Calculated properties

[PET-OMat-S (machine-learned potential)] EuBaSi4 in P-3m1, trigonal (remark: without LO-TO splitting): highest Γ-point phonon frequency = 403 cm^-1
[DFT-LDA] Al2CoPt in Fm-3m, cubic (remark: without LO-TO splitting): highest Γ-point phonon frequency = 339 cm^-1
[GGA-PBE] wurtzite indium antimonide, at 0.5 GPa (remark: without LO-TO splitting): highest Γ-point phonon frequency = 169 cm^-1; vs expt.: InSb (zinc blende, F-43m) at ambient pressure: highest zone-centre phonon 180 cm⁻¹ (Raman spectroscopy)
[SevenNet-l3i5+D3(BJ) (machine-learned potential)] ordered Mg0.5Cd0.5GeO3 in R3, rhombohedral (remark: without LO-TO splitting): highest Γ-point phonon frequency = 678 cm^-1
[vdW-DF2] cubic BaSnO3 in Pm-3m, -0.5% uniaxial strain along [111] (remark: without LO-TO splitting): highest Γ-point phonon frequency = 530 cm^-1; vs expt.: BaSnO3 (cubic perovskite, Pm-3m): highest zone-centre phonon 723 cm⁻¹ (single crystal, LO3 mode, flux-grown, far-IR spectroscopy)
[revPBE] anatase titanium dioxide in I41/amd, tetragonal, +1% axial strain in the [001] direction (remark: without LO-TO splitting): highest Γ-point phonon frequency = 599 cm^-1; vs expt.: unstrained TiO2 (anatase, I41/amd): highest zone-centre phonon 639 cm⁻¹ (powder, Raman)
[PBE+D3(BJ)] ordered W0.5Mo0.5S1.5Se0.5 in P3m1, trigonal, biaxial ε∥ = -3%, (0001) plane (remark: without LO-TO splitting): highest Γ-point phonon frequency = 474 cm^-1
[PET-OMat-S (machine-learned potential)] SmLaCrGa6 in F-43m (remark: without LO-TO splitting): highest Γ-point phonon frequency = 237 cm^-1